Calculated properties

We ran BLYP+D3 on monoclinic BaCaZnSe₃ (space group Cm, monoclinic) (remark: doubtful: it includes the strain energy of another functional's geometry) and found that its formation energy per atom is -1.70 eV/atom. We ran PET-MAD-S 1.6 (machine-learned potential) on hexagonal Zr₂Sn (space group P6₃/mmc, hexagonal) and found that its formation energy per atom is -0.55 eV/atom. In the lab, Cr2N (P-31m) shows a formation enthalpy of -0.446 eV/atom. When tetragonal Cr₂N (space group P4₂/mnm, tetragonal) is calculated with HSE (remark: doubtful: it includes the strain energy of another functional's geometry), the formation energy per atom is 0.49 eV/atom. When RuSi2 (phase not stated) is measured, the formation enthalpy is -16 kcal/mol (298 K). When RuSi2 (space group P4/mmm) is calculated with r²SCAN, the formation energy per atom is -0.40 eV/atom. When Ni7Ge (space group Fm-3m) is calculated with SCAN+rVV10 (remark: doubtful: it includes the strain energy of another functional's geometry), the formation energy per atom is -0.14 eV/atom. In the lab, SiO2 (P41212) shows a formation enthalpy of -908.3 kJ/mol (298 K). When α-cristobalite SiO₂ (space group P4₁2₁2, tetragonal) is calculated with r²SCAN, the formation energy per atom is -3.05 eV/atom. We ran rVV10 on triclinic C₁₆H₁₆N₂O₄ (space group P1̄, triclinic) and found that its formation energy per atom is -0.29 eV/atom. We ran GGA-PBEsol on CdHg2S2Se (space group Cmc21) and found that its formation energy per atom is -0.31 eV/atom.